{"formula": "Ni2Si (dinickel silicide)", "sg": "Pnma", "xc": "rVV10", "cell volume per atom [Å^3/atom]": 11.2, "experimental value": "volume = 10.87 Å³/atom (diffraction)"}
{"formula": "Sr2Bi2O5", "sg": "Pnma", "xc": "HSE06+D3", "cell volume per atom [Å^3/atom]": 18.1}
{"formula": "rock-salt cesium hydride", "sg": "Fm-3m", "xc": "AM05", "cell volume per atom [Å^3/atom]": 32.8, "experimental value": "volume = 32.40 Å³/atom (diffraction)"}
{"formula": "C15 yttrium dialuminide", "xc": "PBE+D3", "cell volume per atom [Å^3/atom]": 19.6}
{"formula": "DyVO4 (dysprosium vanadate)", "sg": "I41/amd", "xc": "vdW-DF-cx", "cell volume per atom [Å^3/atom]": 13.2, "experimental value": "volume = 13.42 Å³/atom (diffraction)"}
{"formula": "VAu2", "sg": "Cmcm", "xc": "revPBE", "cell volume per atom [Å^3/atom]": 17.2, "experimental value": "volume = 15.93 Å³/atom (diffraction)"}
{"formula": "cubic perovskite rubidium manganese fluoride", "xc": "PBE+U", "cell volume per atom [Å^3/atom]": 16.2}
{"formula": "rhombohedral bismuth ferrite", "sg": "R3c", "xc": "vdW-DF3-opt2", "cell volume per atom [Å^3/atom]": 12.3, "experimental value": "volume = 12.46 Å³/atom (298 K, diffraction)"}
{"formula": "Ba3Er2P4S16", "sg": "Pbcn", "xc": "r²SCAN0", "cell volume per atom [Å^3/atom]": 25.1, "experimental value": "volume = 24.56 Å³/atom (293 K, diffraction)"}
{"formula": "rock-salt LaSb", "sg": "Fm-3m", "xc": "vdW-DF3-opt2", "cell volume per atom [Å^3/atom]": 34.3, "experimental value": "volume = 33.93 Å³/atom (diffraction)"}
{"formula": "Cd4As2Br3", "sg": "Pa-3", "xc": "r2SCAN", "cell volume per atom [Å^3/atom]": 28.7, "experimental value": "volume = 27.95 Å³/atom (150 K, diffraction)"}
{"formula": "orthorhombic germanium selenide", "xc": "PET-OMATPES (a learned potential that was trained on r²SCAN), at its own relaxed structure and not DFT's", "cell volume per atom [Å^3/atom]": 24.6, "experimental value": "volume = 22.57 Å³/atom (diffraction)"}
{"formula": "zincite (zinc oxide)", "xc": "revPBE", "cell volume per atom [Å^3/atom]": 12.6, "experimental value": "volume = 11.90 Å³/atom (298 K, diffraction)"}
{"formula": "Nd3Ga3Ge2O10S3", "sg": "P-62c", "xc": "optB88-vdW", "cell volume per atom [Å^3/atom]": 15.6}
{"formula": "scandium aluminate perovskite", "sg": "Pnma", "xc": "r²SCAN+D3", "cell volume per atom [Å^3/atom]": 9.2, "experimental value": "volume = 9.30 Å³/atom (283 K, diffraction)"}
{"formula": "chalcopyrite manganese germanium diarsenide", "xc": "r²SCAN+D3", "cell volume per atom [Å^3/atom]": 23.0}
{"formula": "TlInP2Se6", "sg": "P-1", "xc": "r²SCAN+D4", "cell volume per atom [Å^3/atom]": 27.2, "experimental value": "volume = 26.06 Å³/atom (175 K, diffraction)"}
{"formula": "A15 V3Ge", "xc": "r²SCAN+D3", "cell volume per atom [Å^3/atom]": 13.0, "experimental value": "volume = 13.55 Å³/atom (diffraction)"}
{"formula": "Ba3Ho2P4S16", "sg": "Pbcn", "xc": "r²SCANh", "cell volume per atom [Å^3/atom]": 25.2, "experimental value": "volume = 24.58 Å³/atom (293 K, diffraction)"}
{"formula": "NaInTe2", "sg": "I4/mcm", "xc": "RPBE", "cell volume per atom [Å^3/atom]": 34.3, "experimental value": "volume = 31.53 Å³/atom (diffraction)"}
{"formula": "Rb2CuVS4", "sg": "Fddd", "xc": "RPBE", "cell volume per atom [Å^3/atom]": 30.7, "experimental value": "volume = 26.55 Å³/atom (293 K, diffraction)"}
{"formula": "crednerite (CuMnO2)", "xc": "revPBE+D3", "cell volume per atom [Å^3/atom]": 11.4, "experimental value": "volume = 11.38 Å³/atom (diffraction)"}
{"formula": "Sr(NO3)2 (strontium nitrate)", "sg": "Pa-3", "xc": "rev-vdW-DF2", "cell volume per atom [Å^3/atom]": 13.0, "experimental value": "volume = 13.29 Å³/atom (173 K, diffraction)"}
{"formula": "rutile magnesium fluoride", "sg": "P42/mnm", "xc": "rev-vdW-DF2", "cell volume per atom [Å^3/atom]": 11.1, "experimental value": "volume = 10.88 Å³/atom (diffraction)"}
{"formula": "Ba2TiGe2O8 (barium titanium germanate)", "sg": "Cmm2", "xc": "r²SCAN+D3", "cell volume per atom [Å^3/atom]": 15.7, "experimental value": "volume = 15.61 Å³/atom (diffraction)"}
{"formula": "Ba3Ta2Se9", "sg": "P21/c", "xc": "revPBE", "remark": "it relaxed far from the starting structure", "cell volume per atom [Å^3/atom]": 32.5, "experimental value": "volume = 28.37 Å³/atom (273 K, diffraction)"}
{"formula": "Cu2ZnGeSe4", "sg": "I-4", "xc": "r²SCAN0", "cell volume per atom [Å^3/atom]": 21.7, "experimental value": "Cu2ZnGeSe4 (I-42m): volume = 21.73 Å³/atom (diffraction)"}
{"formula": "Cr3Si-type trimolybdenum silicide", "xc": "B3LYP", "cell volume per atom [Å^3/atom]": 14.8, "experimental value": "volume = 14.61 Å³/atom (diffraction)"}
{"formula": "AuCu3-type LuPt3", "xc": "r2SCAN", "cell volume per atom [Å^3/atom]": 16.7, "experimental value": "volume = 16.33 Å³/atom (diffraction)"}
{"formula": "IrGe", "sg": "Pnma", "xc": "SCAN", "cell volume per atom [Å^3/atom]": 15.3, "experimental value": "volume = 15.37 Å³/atom (diffraction)"}
{"formula": "CsErZnTe3", "sg": "Cmcm", "xc": "revPBE", "cell volume per atom [Å^3/atom]": 39.3, "experimental value": "volume = 35.01 Å³/atom (153 K, diffraction)"}
{"formula": "alpha-As2Te3", "sg": "C2/m", "xc": "optB88-vdW", "cell volume per atom [Å^3/atom]": 29.9, "experimental value": "volume = 28.45 Å³/atom (diffraction)"}